Crystal & Space group & System & Theory & Remark & Result & lab value \\
\hline
monoclinic LiScMn$_3$Si$_8$B$_{48}$ & Pm, monoclinic & - & DFT-r2SCAN & - & formation energy -0.1 eV/atom & - \\
1T-CrTe2 & P-3m1 & - & r2SCAN+rVV10 & - & volume 26 Å³/atom & - \\
Y2Zn2O5 & Pca21 & - & DFT-r2SCAN & - & net magnetic moment 0.0 μB/atom & - \\
orthorhombic Ca$_2$ZnP$_2$ & Cmc2$_1$, orthorhombic & - & DFT-HSE06 & - & theoretical least direct gap 2.01 eV & - \\
orthorhombic YMo$_4$N$_5$ & Pbcm, orthorhombic & - & DFT-r2SCAN & - & density 7.44 g/cm³; energy above competing phases -3 meV/atom; cohesive energy 5.91 eV/atom; states at Fermi level 0.21 per eV per atom & - \\
monoclinic NiSiB$_2$O$_6$ & C2/c, monoclinic & - & r2SCAN+U & - & largest atomic moment 1.69 μB; magnetisation 0.00 T; lead of parallel spins over the best other order -1 meV per magnetic atom & - \\
cubic Gd (elemental gadolinium) & Fm$\bar{3}$m, cubic & - & DFT-r2SCAN & - & largest atomic moment 7.64 μB; magnetisation 0.00 T; size of the spin polarisation at Fermi level 0.00 %; lead of parallel spins over the best other order -4.3 meV per magnetic atom & Gd (P63/mmc): ordered moment 6.44 μB (single crystal, for Gd, local 4f moment by spin density integration, below saturation at unstated measurement temperature, excludes conduction electron polarization, polarized neutron diffraction); Gd (hcp, P63/mmc): saturation magnetisation 2.589 T \\
monoclinic FePtInO$_5$ & Cm, monoclinic & - & r2SCAN+U & - & density 8.26 g/cm³; energy above competing phases 81 meV/atom & - \\
TcTe2O6 & I4cm & - & DFT-HSE06 & - & theoretical band gap 2.1 eV & - \\
tetragonal Cs$_2$OsBr$_6$ & I4/mmm, tetragonal & - & r2SCAN+rVV10 & - & net magnetic moment 0.0 μB/atom & - \\
tetragonal Mn$_3$GeTe & P4/nmm, tetragonal & - & r2SCAN+rVV10 & - & net magnetic moment 0.0 μB/atom & - \\
wurtz-kesterite CZGeS & - & - & DFT-r2SCAN & - & volume 19 Å³/atom & - \\
rhombohedral Ta$_2$Mn$_3$Al (21$\bar{3}$1) & R$\bar{3}$m, rhombohedral & - & DFT-r2SCAN & - & surface energy 2.6 J/m2 & - \\
CeMnFeB6 & Pmmm & - & DFT-r2SCAN & - & bulk modulus 212 GPa & - \\
hexagonal MoMnRh$_6$ & P$\bar{6}$m2, hexagonal & - & r2SCAN+rVV10 & - & density 11.60 g/cm³; energy above competing phases 21 meV/atom; cohesive energy 5.79 eV/atom; states at Fermi level 0.69 per eV per atom & - \\
CrAuAl2 & P4/mmm & - & DFT-r2SCAN & - & density 8.24 g/cm³; energy above competing phases 140 meV/atom; cohesive energy 3.75 eV/atom; states at Fermi level 0.24 per eV per atom & - \\
cubic Co$_3$Si (110) & Fm$\bar{3}$m, cubic & - & DFT-r2SCAN & - & work function 5.0 eV & - \\
Fr4Sr3CaBi4 & Pm & (101) surface & r2SCAN+rVV10 & may be polar & surface energy 0.5 J/m2 & - \\
Ti2TcO6 & P2/m & - & DFT-r2SCAN & - & bulk modulus 216 GPa & - \\
tetragonal Th$_2$Fe$_2$In & I4/mmm, tetragonal & - & DFT-r2SCAN & - & largest atomic moment 2.53 μB; magnetisation 0.45 T; size of the spin polarisation at Fermi level 23 %; lead of parallel spins over the best other order 12.3 meV per magnetic atom & - \\
ThAgSbO & P4/nmm & - & DFT-HSE06 & without spin-orbit coupling & theoretical band gap 0.2 eV & - \\
triclinic Sn$_2$MoTe$_5$ & P$\bar{1}$, triclinic & - & r2SCAN+rVV10 & - & formation energy -0.2 eV/atom & - \\
monoclinic Pt$_2$Au$_2$ZrO$_5$ & P2$_1$/m, monoclinic & - & DFT-r2SCAN & - & volume 13 Å³/atom & - \\
monoclinic NiCoV$_2$O$_7$ & Cc, monoclinic & - & DFT-HSE06 & - & mean altermagnetic splitting in HSE06 0.037 eV & - \\
tetragonal In$_5$Ge$_3$ & P$\bar{4}$m2, tetragonal & - & DFT-r2SCAN & - & volume 25 Å³/atom & - \\
tetragonal Bi$_2$Ni$_2$O$_5$ & I4/mmm, tetragonal & - & r2SCAN+U+rVV10 & - & formation energy -1.0 eV/atom & - \\
hexagonal LaPd$_5$ & P6/mmm, hexagonal & - & DFT-r2SCAN & - & volume 18 Å³/atom & volume 17.97 Å³/atom (diffraction) \\
cubic LaF (lanthanum monofluoride) & F$\bar{4}$3m, cubic & - & DFT-r2SCAN & - & largest atomic moment 0.10 μB; magnetisation 0.00 T & - \\
tetragonal ordered CuI$_{0.5}$Br$_{0.5}$ & I$\bar{4}$2d, tetragonal & - & DFT-r2SCAN & - & net magnetic moment 0.0 μB/atom & - \\
rhombohedral ZnNi$_3$S$_4$ & R$\bar{3}$m, rhombohedral & - & r2SCAN+rVV10 & - & net magnetic moment 0.0 μB/atom & - \\
monoclinic YTi$_{15}$O$_{24}$ & Cm, monoclinic & - & r2SCAN+U & - & volume 12 Å³/atom & - \\
monoclinic Al$_4$Ge$_3$ & P2/m, monoclinic & - & DFT-r2SCAN & - & volume 19 Å³/atom & - \\